Simulation summary

## SnCd3Se3Te [Pm, #6], on the lattice of SnGe3Se3Te
DFT (r2SCAN) results
density of states within about 0.2 eV of the Fermi level: 0.091 states/eV per atom

## Ge2S3Se, sheet
DFT-PBEsol results
calculated smallest direct gap: 0.263 eV

## CrSi2 [I4/mmm, #139]
DFT-PBE results
energy of formation: -0.4 eV per atom
experiment: CrSi2 (C40, P6222): formation enthalpy -100.4 kJ/mol, or -0.3469 eV/atom (298 K)

## RbAsF6 [R-3, #148]
DFT-PBE results
density: 3.372 g/cm³
mean distance to the nearest neighbour: 1.941 Å
lattice constant a: 7.782 Å
lattice constant c: 7.729 Å
mean distance from the Rb site to its 12 nearest neighbours: 3.123 Å
experiment: a = 7.497 Å (single crystal, single-crystal X-ray diffraction)

## GaAlN2 [P3m1], on the lattice of InAlN2
GW (G₀W₀@PBE) results
calculated band gap: 2.2 eV

## MoSeTe [R3m, #160], -1.2% biaxial strain in the (0001) plane
optB86b-vdW results
volume: 22 Å³ per atom

## InGa3P4 [R3m, #160], +2.4% uniaxial strain along [1-100]
GFN1-xTB (tight binding) results
volume: 23 Å³ per atom

## HgSiN2 [P3m1, #156]
DFT-PBE results
remark: without LO-TO splitting
top optical phonon: 1021 cm⁻¹

## Mo6Cr7 [R-3m, #166]
DFT (LDA) results
remark: doubtful: it includes the strain energy of another functional's geometry
energy of formation: 0.1 eV per atom

## BaAl2TiO6 [R32]
RPBE results
hole mass (harmonic mean over directions): 1.018 m_e

## NiAsP3 [P-1, #2]
DFT-PBE results
net moment: 0.0 μB per atom

## MnSbSe2I [C2/m], spins ferromagnetic
DFT (r2SCAN) results
calculated band gap: 1.0 eV